How well do first-principles methods describe Ce3Pd20Ge6 (Fm-3m)?

Volume
- lab: 16.62 Å³/atom (diffraction)
- calculated, DFT-r2SCAN: 16.8 Å³/atom